Computed values

crystal & symmetry & case & lab value & theory & remark & result \\
\hline
Ti$_2$VS$_4$Se$_2$ & - & sheet, with the lattice vectors of Hf$_2$VS$_4$Se$_2$ & - & LDA & - & magnetic moment 0.12 μB/atom \\
FeCoPtNi & Pmmm, no. 47 & (001) plane strained biaxially by +2%, remaining dimensions unchanged & - & EAM (force field) & - & strain energy 10.62 meV/atom; average of the two in-plane principal stresses (tension taken as positive) 6.933 GPa \\
Na2CdSi & F-43m & - & - & PET-MAD-S 1.6 (machine-learned potential) & - & longitudinal wave speed c$_L$ in a polycrystal 4.056 km/s; aggregate shear-wave velocity V$_S$ 2.164 km/s; Debye temperature from elastic constants 263.2 K \\
SnSi2O6 & C222 & - & - & HSE06@PBE & - & computed band gap E$_g$ 5.23 eV \\
HfWO$_5$ & Pmn2$_1$, no. 31 & external pressure of 8 GPa & - & r2SCAN & - & lattice parameter a 3.787 angstrom; lattice constant b 3.864 angstrom; c-axis length 13.04 angstrom; density 7.700 g/cm3; mean nearest-neighbor separation 1.876 angstrom; shortest W–X distance (X in the first shell) 1.769 angstrom \\
L10 iron palladium & - & spin-unpolarized & FePd (L1_0, P4/mmm): a = 2.73, c = 3.73 Å (small primitive tetragonal cell) & PBEsol & - & lattice parameter a 2.603 angstrom; c-axis length 3.627 angstrom; density 10.96 g/cm3; mean nearest-neighbor separation 2.584 angstrom \\
Ir₂ClBr₅ & Amm2, no. 38 & - & - & PBE & - & computed smallest valence-to-conduction band gap at the same k-point 1.154 eV \\
MnNi3 & Pm-3m & - & saturation moment per atom 1.02 μB (Cu3Au type (L1_2)) & LAK & - & magnetic moment 1.38 μB/atom \\
cubic perovskite TlCaF$_3$ & - & - & - & WC & - & computed band gap E$_g$ 4.36 eV \\
Al$_3$PAs$_2$ & Imm2, no. 44 & - & - & LDA & - & density 3.342 g/cm3; mean nearest-neighbor separation 2.388 angstrom; lattice parameter a 3.946 angstrom; lattice constant b 11.83 angstrom; c-axis length 5.572 angstrom; average of the 4 shortest interatomic distances from the Al site 2.415 angstrom \\
CsAgF$_2$ & P4/mmm, no. 123 & - & - & PBE & - & density 5.137 g/cm3; mean nearest-neighbor separation 2.787 angstrom; lattice parameter a 4.021 angstrom; c-axis length 5.574 angstrom; average of the 6 shortest interatomic distances from the Ag site 2.824 angstrom \\
TiNbO4 & I-4m2 & +1.6% uniaxial strain along [110], other dimensions held & - & PBEsol & - & magnetic moment 0.09 μB/atom \\
cubic antiperovskite MgCNi$_3$ & - & external pressure of 9 GPa & - & SevenNet-0 (machine-learned potential) & - & volume 10.5 Å³ per atom \\
zinc-blende AlP & F-43m & -1.2% biaxial strain in the (110) plane & unstrained AlP (zincblende, F-43m): zone-centre TO phonon 54.5 meV, or 440 cm⁻¹ & PET-MAD-S 1.6 (machine-learned potential) & without LO-TO splitting & top zone-centre optical mode 446 cm⁻¹ \\
PdCuSn8 & C222 & - & - & PET-OMat-S (machine-learned potential) & - & ΔH$_f$ -0.12 eV/atom \\
BiInSe$_3$ & - & sheet, in-plane ε$_{xx}$ = ε$_{yy}$ = -0.8% & - & PBE+SOC & doubtful & valence band maximum below the vacuum level 6.05 eV \\
Ba$_5$In$_4$S$_7$Te$_4$ & Imm2, no. 44 & (001)-plane biaxial strain: +1% & Ba5In4S7Te4 (Imm2): a = 4.376, b = 39.11, c = 7.345 Å (293 K, diffraction, on the paper's own axes) & PBEsol & - & lattice parameter a 4.401 angstrom; lattice constant b 39.09 angstrom; c-axis length 7.233 angstrom; density 5.019 g/cm3; mean nearest-neighbor separation 2.703 angstrom; shortest In–X distance (X in the first shell) 2.433 angstrom \\
FeCo$_9$ & P-6m2, no. 187 & [1-100] axis strained uniaxially by +3% & - & PBE & - & volume 11.0 Å³ per atom \\
ordered Si$_{0.5}$Ge$_{2.5}$N$_4$ & Pm, no. 6 & - & - & LDA & - & volume 11.6 Å³ per atom \\
Pd$_3$RuGe$_2$Si$_2$ & Pm, no. 6 & - & - & MACE-MPA-0 (machine-learned potential) & - & lowest zone-centre optic mode frequency (negative when imaginary) 86.69 cm⁻¹ \\
PbHgSSe & P3m1, no. 156 & - & - & PBEsol & doubtful & orientationally averaged effective hole mass (harmonic average) 0.805 mₑ \\
wurtzite gallium arsenide & - & (10-10)-plane biaxial strain: -2% & unstrained GaAs (cubic, F-43m): band gap 1.35 eV & GW (G0W0@PBE) & - & computed band gap E$_g$ 1.09 eV \\
CLYC (CLYC) & - & external pressure of 6 GPa & Cs2LiYCl6 (Fm-3m) at ambient pressure: density 3.31 g/cm³; Cs2LiYCl6 (elpasolite (cubic K2NaAlF6 type), Fm-3m) at ambient pressure: a = 10.479 Å (powder X-ray diffraction) & PBE & - & lattice parameter a 9.971 angstrom; density 3.848 g/cm3; mean nearest-neighbor separation 2.654 angstrom; shortest Li–X distance (X in the first shell) 2.417 angstrom; d$_{max}$ from Li to its first coordination shell 2.417 angstrom; ΔV/V$_0$ -17.07 % \\
ordered Sn$_{0.5}$Si$_{4.5}$C & P3, no. 143 & (0001) plane strained biaxially by +2%, remaining dimensions unchanged & - & PBE & - & CBM effective mass 0.31 mₑ \\